When ordered Cd0.75Zn0.25Se in P3m1 is calculated with GLLB-SC, the computed band gap is 1.5 eV.
We ran PBEsol on SnSi9 in I-4m2 (+0.5% uniaxial strain along [001]) and found that its energy relative to the unstrained cell is 0.178 meV/atom and its uniaxial stress, positive in tension is 0.545 GPa.
We ran PBE on C2TiV in P4/mmm and found that its formation energy is -0.7 eV per atom.
We ran r²SCAN on ordered BaS0.5Te0.5 in R-3m (+1.5% equibiaxial strain in (0001), other strain components zero) and found that its mean distance to the nearest neighbour is 3.354 Å, its shortest distance from S to its first shell of neighbours is 3.303 Å and its longest distance from S to its first shell of neighbours is 3.303 Å.
When fcc ruthenium is calculated with PBE, the volume is 14 Å³ per atom. As measured, Ru (P63/mmc) has a volume of 13.55 Å³/atom (diffraction).
We ran PBE on IrNi2PdSi4 in Pm and found that its density of states within about 0.2 eV of the Fermi level is 0.243 states/eV per atom.
We ran optB88-vdW on PbTaO3 in Pm-3m (at 20 GPa) and found that its volume is 13 Å³ per atom.
When cubic KTO ((001) plane strained biaxially by +2%) is calculated with PBE, the volume is 14 Å³ per atom. Experimentally, unstrained KTaO3 (Pm-3m) has a volume of 12.69 Å³/atom (298 K, diffraction).
We ran rVV10 on AsSb3 in Cm and found that its mean distance from the Sb site to its 3 nearest neighbours is 2.873 Å.
When ordered InP0.5As0.5 in Cm ((001) plane strained biaxially by +1.6%) is calculated with PBEsol, the volume is 27 Å³ per atom.
We ran PBE on MgO6ReSr2 in Fm-3m (under 5 GPa) and found that its magnetic moment is 0.1 μB per atom.
When aluminum oxide (Al2O3) in Cmc21 is calculated with HSE06, the computed band gap is 6.0 eV. Measurements on Al2O3 (α, R-3c) find a band gap of 8.7 eV (single crystal).
We ran LDA on Al2CoMnPt4 in R-3m (under 10 GPa) and found that its density of states within about 0.2 eV of the Fermi level is 0.945 states/eV per atom, its spin polarisation near the Fermi level is -55.10 % and its largest spin moment on one atom is 3.460 μB.
We ran PET-OMat-S (machine-learned potential) on CoIr2PtSi4 in Pm and found that its lowest optical phonon at the zone centre (negative if imaginary) is 83.70 cm⁻¹.
When V6PN2 in P-31m (P-31m order with 67% unlike pairs) is calculated with LDA, the density of states within about 0.4 eV of the Fermi level is 0.730 states/eV per atom and the energy relative to the P312 order is -20.00 meV/atom.
We ran PBE on N2ScY in I41/amd (fixed ScInN2 cell) and found that its density of states within about 0.2 eV of the Fermi level is 0.015 states/eV per atom.
When TiMo3S8 in P-6m2 (-3% biaxial strain in the (0001) plane) is calculated with PBE+D3(BJ) (remark: doubtful: the average over energy may be far from the value at the Fermi level itself, and can even change the other way), the density of states within about 0.4 eV of the Fermi level is 0.148 states/eV per atom.
We ran PBEsol on AlGaO3 in Cm ((100) plane strained biaxially by +0.75%) and found that its volume is 10 Å³ per atom.
We ran PBE on rock-salt rubidium iodide and found that its electron effective mass is 0.35 electron masses. Experimentally, RbI (Fm-3m) has an electron mass of 0.72 m_e (polaron mass, low temperature, cyclotron resonance).
We ran LDA on GaTe in P63mc (remark: doubtful: it includes the strain energy of another functional's geometry) and found that its formation energy is -0.3 eV per atom. Measurements on GaTe (C2/m) find a formation enthalpy of -78 kJ/mol (298 K, calorimetry).
We ran PET-OMAD-S (machine-learned potential) on 211 MAX phase AlCNb2 ((11-20) plane strained biaxially by +0.8%) and found that its volume is 14 Å³ per atom.
When BiMn2O6Sr in I4mm (antiferromagnetic order between adjacent (101) planes) is calculated with r²SCAN (remark: doubtful: it includes the strain energy of another functional's geometry), the energy relative to the ferromagnetic start is 207.0 meV per Mn atom.
When a sheet of GeSb2Se4 is calculated with rev-vdW-DF2 (remark: doubtful), the ionization energy is 5.0 eV.
We ran PBE on Al2AsGaP2 in P3m1 and found that its volume is 22 Å³ per atom.